{"compound": "intermetallic BaRhNiGa2", "space_group": "I-4m2, no. 119", "method": "DFT-HSE06", "DOS within ~0.2 eV of E_F [states/eV per atom]": 0.325}
{"compound": "MgV2O6 (magnesium vanadium oxide)", "space_group": "C2/m, no. 12", "method": "DFT-PBEsol", "remark": "without LO-TO splitting", "highest phonon wavenumber at q = 0 (without LO–TO splitting) [cm-1]": 1002, "expt.": "highest zone-centre phonon = 925 cm⁻¹ (powder, Raman)"}
{"compound": "RbH", "space_group": "P63/mmc", "method": "r2SCAN+D4", "largest normal-mode wavenumber at the simulation cell's Brillouin-zone center [cm-1]": 800.3}
{"compound": "magnesite (MgCO3)", "method": "DFT-HSE06", "computed minimum direct energy gap [eV]": 7.572}
{"compound": "Mg2Cd3S3Se2", "space_group": "R3m, no. 160", "system": "-1.5% biaxial strain parallel to (0001)", "method": "DFT-HSE06", "computed E_g [eV]": 1.9}
{"compound": "NaAgCdGeO4", "space_group": "I-4, no. 82", "method": "DFT-r2SCAN", "ΔE_f [eV per atom]": -1.4}
{"compound": "intermetallic LaIrGa3", "space_group": "I4mm, no. 107", "method": "DFT-PBEsol", "cell volume per atom [Å3/atom]": 19}
{"compound": "BaCa2S3", "space_group": "Immm", "method": "SevenNet-l3i5 (machine-learned potential)", "remark": "without LO-TO splitting", "highest phonon wavenumber at q = 0 (without LO–TO splitting) [cm-1]": 287}
{"compound": "Ca2PtAuP2 (calcium platinum gold phosphide)", "space_group": "P-6m2, no. 187", "system": "+3% biaxial strain parallel to (001)", "method": "DFT-PBEsol", "cell volume per atom [Å3/atom]": 21}
{"compound": "InAlS3 (indium aluminum sulfide)", "space_group": "C2/m, no. 12", "method": "r2SCAN+D3(BJ)", "frequency of the lowest Γ-point optical mode (negative values denote imaginary frequencies) [cm-1]": 49.37}
{"compound": "MgSiP2O8", "space_group": "C2/m, no. 12", "method": "PET-OMAD-S (machine-learned potential)", "shear modulus (VRH average) [GPa]": 80.22, "polycrystalline Young's modulus (Hill) [GPa]": 188.5, "Hill-averaged Poisson ratio": 0.175, "longitudinal sound velocity v_l (polycrystalline) [km/s]": 7.818, "v_t (polycrystal) [km/s]": 4.907, "θ_D from the mean sound velocity [K]": 745.0}
{"compound": "Ag2Zn2AlGaTe6", "space_group": "P1", "system": "at 3 GPa", "method": "DFT-r2SCAN", "remark": "without LO-TO splitting", "highest phonon wavenumber at q = 0 (without LO–TO splitting) [cm-1]": 346}
{"compound": "MgHgTe2 (magnesium mercury telluride)", "space_group": "P-4m2, no. 115", "method": "revPBE0", "remark": "doubtful: it includes the strain energy of another functional's geometry", "excess enthalpy over a mechanical mixture of F-43m HgTe and F-43m MgTe [meV/atom]": 6.866}
{"compound": "intermetallic Ta5Mo3", "space_group": "P4/mmm, no. 123", "method": "DFT-PBEsol", "remark": "without LO-TO splitting", "highest phonon wavenumber at q = 0 (without LO–TO splitting) [cm-1]": 235}
{"compound": "ScAlPAs", "space_group": "Cm", "method": "DFT-PBEsol", "CBM effective mass [m_e]": 1.45}
{"compound": "Zr2SiSb3", "space_group": "P-4m2", "method": "DFT-r2SCAN", "DOS within ~0.2 eV of E_F [states/eV per atom]": 0.284, "directionally averaged bare plasma frequency [eV]": 3.385, "ħω_p,ab [eV]": 3.973, "Drude plasma energy ħω_p along the c axis [eV]": 1.676, "directionally averaged resistivity–mean free path product [10⁻¹⁶ Ω m²]": 27.47, "product of resistivity and electron mean free path in the ab plane [10⁻¹⁶ Ω m²]": 20.15}
{"compound": "Mn2CuMoO6 (manganese copper molybdenum oxide)", "space_group": "R3, no. 146", "method": "DFT-PBEsol", "cell volume per atom [Å3/atom]": 10}
{"compound": "CsRbCaCl4 (cesium rubidium calcium chloride)", "space_group": "I4mm, no. 107", "system": "-1.2% biaxial strain parallel to (001)", "method": "DFT (LDA)", "cell volume per atom [Å3/atom]": 31}
{"compound": "2H-VTe2", "system": "in the unit cell of MoTe2", "method": "DFT (LDA)", "magnetic moment per atom [μ_B/atom]": 0.2}
{"compound": "Mg3ZnSe4 (magnesium zinc selenide)", "space_group": "R-3m, no. 166", "method": "DFT-PBEsol", "bulk modulus [GPa]": 69}
{"compound": "NaCa2CsCl6", "space_group": "R3", "method": "DFT-PBEsol", "remark": "without LO-TO splitting", "highest phonon wavenumber at q = 0 (without LO–TO splitting) [cm-1]": 262}
{"compound": "BeZn3S4 (beryllium zinc sulfide)", "space_group": "I-42m, no. 121", "method": "DFT-PBEsol", "c13 [GPa]": 65.87, "c33 [GPa]": 116.8, "c44 [GPa]": 54.78, "Hill-averaged Poisson ratio": 0.290, "longitudinal sound velocity v_l (polycrystalline) [km/s]": 5.946, "v_t (polycrystal) [km/s]": 3.235}
{"compound": "Cs2Rb3AgO2Te", "space_group": "Pmm2, no. 25", "method": "GAM", "remark": "doubtful", "hole effective mass m_h* harmonically averaged over directions [m_e]": 1.992}
{"compound": "Zr2NiS4 (zirconium nickel sulfide)", "space_group": "Cm, no. 8", "method": "AM05+U", "remark": "doubtful: the gap is so narrow that the bands may be crossed or inverted", "computed E_g [eV]": 0.1}
{"compound": "WTiMoS6 (tungsten titanium molybdenum sulfide)", "space_group": "P3m1, no. 156", "method": "HSE06+D3(BJ)", "computed E_g [eV]": 0.0}
{"compound": "NaLiZn2I6", "space_group": "Cm", "method": "DFT-r2SCAN", "frequency of the lowest Γ-point optical mode (negative values denote imaginary frequencies) [cm-1]": 24.89, "average ε_∞": 3.825, "orientationally averaged refractive index in the long-wavelength limit": 1.956}
{"compound": "MgTl2O2 (magnesium thallium oxide)", "space_group": "R-3m, no. 166", "method": "OFR2", "remark": "doubtful: it includes the strain energy of another functional's geometry", "ΔE_f [eV per atom]": -1.4}
{"compound": "intermetallic Ir4Sn7Pb", "space_group": "P-43m, no. 215", "method": "DFT-PBEsol", "v_t (polycrystal) [km/s]": 1.805, "θ_D from the mean sound velocity [K]": 217.1}
{"compound": "Zn6SSe5", "space_group": "P3m1", "method": "DFT-PBEsol", "remark": "without LO-TO splitting", "highest phonon wavenumber at q = 0 (without LO–TO splitting) [cm-1]": 317}
{"compound": "Cs4AuCuAs2 (cesium gold copper arsenide)", "space_group": "C2/m, no. 12", "method": "DFT-r2SCAN", "shortest Cs nearest-neighbour distance [Å]": 3.647, "largest Cs–ligand distance in the first coordination shell [Å]": 4.304}
{"compound": "Zr2GeS5Te", "space_group": "Cm, no. 8", "method": "rVV10", "ΔE_f [eV per atom]": -1.1}
{"compound": "BaSrHf2O6 (barium strontium hafnium oxide)", "space_group": "R3, no. 146", "method": "DFT-HSE06", "density ρ [g/cm^3]": 7.285, "⟨d_NN⟩ [Å]": 2.153, "cell parameter a [Å]": 5.686, "lattice parameter c [Å]": 16.55, "mean Sr–neighbor distance (6 nearest neighbors) [Å]": 2.539, "mean Ba–neighbor distance (6 nearest neighbors) [Å]": 2.711}